HfZr₃ (P6₃/mmc, no. 194), Ta dopant on a Hf site, substituted fraction x = 1/6 by PBEsol → a 6.333 Å, c 5.074 Å, average bond length at the dopant site (12 nearest neighbors) 3.111 Å, ΔV/V (per-atom volumes) -0.840 %
In₅GaN₆ (P3m1, no. 156), Ti dopant on an In site (site 2 of 5), substituted fraction x = 1/15 by r2SCAN → a 3.479 Å, c 16.96 Å, average bond length at the dopant site (4 nearest neighbors) 1.949 Å, ΔV/V (per-atom volumes) -0.847 %
MnBi2Te4 (R-3m) by PBE+D3(BJ) → a 4.280 Å, c 40.34 Å, volumetric mass density 7.654 g/cc, mean NN distance 2.975 Å, mean layer spacing 13.45 Å [experiment: a = 4.334, c = 40.931 Å (room-temperature powder XRD)]
WC (tungsten carbide) (Fm3̄m, no. 225) by PBEsol → a 4.347 Å, volumetric mass density 15.84 g/cc, mean NN distance 2.173 Å, average distance from W to its 6 nearest neighbors 2.173 Å [experiment: a = 4.266 Å (γ, cubic B1); WC (hexagonal, P-6m2): density 15.55 g/cm³ (ceramic)]
TiCrCo₄ (F4̄3m, no. 216), W dopant on a Ti site, substituted fraction x = 1/4 by PBE → a 6.597 Å, average bond length at the dopant site (16 nearest neighbors) 2.753 Å, ΔV/V (per-atom volumes) -0.881 %
HfMoN₂ (P6̄m2, no. 187), O dopant on a N site, substituted fraction x = 1/18 by PBEsol → a 2.932 Å, c 5.766 Å, average bond length at the dopant site (6 nearest neighbors) 2.248 Å, ΔV/V (per-atom volumes) 0.205 %
Ge₇Si (P3m1, no. 156), Ga dopant on a Si site (site 2 of 2), substituted fraction x = 1/6 by PBEsol → a 3.986 Å, c 26.27 Å, average bond length at the dopant site (4 nearest neighbors) 2.449 Å, ΔV/V (per-atom volumes) 0.303 %
Ti₃Nb₃Al₂C₄ (P3̄m1, no. 164), Zn dopant on an Al site, 25% Zn substitution by PBE → a 3.109 Å, c 18.89 Å, average bond length at the dopant site (12 nearest neighbors) 3.002 Å, ΔV/V (per-atom volumes) 0.051 %
ZrSnS2Se2, sheet by PBE → a 3.732 Å, cell length b 6.623 Å, mean NN distance 2.597 Å, height difference Δz between the highest and lowest atoms 3.207 Å, average distance from Zr to its 6 nearest neighbors 2.655 Å
Ge₃SiO₈ (C2/m, no. 12), Ga dopant on a Ge site (site 1 of 2), 11.1% Ga substitution by PBE → a 8.849 Å, cell length b 5.728 Å, c 4.440 Å, average bond length at the dopant site (6 nearest neighbors) 1.971 Å, ΔV/V (per-atom volumes) 0.814 %
VNbSe4 (P-6m2) by PBE+D3(BJ) → a 3.370 Å, c 11.99 Å
GeS (germanium monosulfide) (R3m, no. 160) by PBEsol → a 3.759 Å, c 9.404 Å
YScTa2O8 (P2), Mo substituting for Ta (site 1 of 2), 1 in 4 by PBEsol → a 4.999 Å, cell length b 5.518 Å, c 5.154 Å, average bond length at the dopant site (6 nearest neighbors) 1.985 Å, ΔV/V (per-atom volumes) -2.248 %
Mg₂GaAl₃O₈ (C2/m, no. 12), Zn dopant on a Mg site, substituted fraction x = 1/4 by PBE → a 10.03 Å, cell length b 5.757 Å, c 5.857 Å, average bond length at the dopant site (6 nearest neighbors) 2.090 Å, ΔV/V (per-atom volumes) 0.588 %
SnSi₄C₃Ge₂ (R3m, no. 160) by PBE → a 3.509 Å, c 44.31 Å
B2 SrCd by r2SCAN → a 4.041 Å [experiment: a = 4.003 Å (cubic)]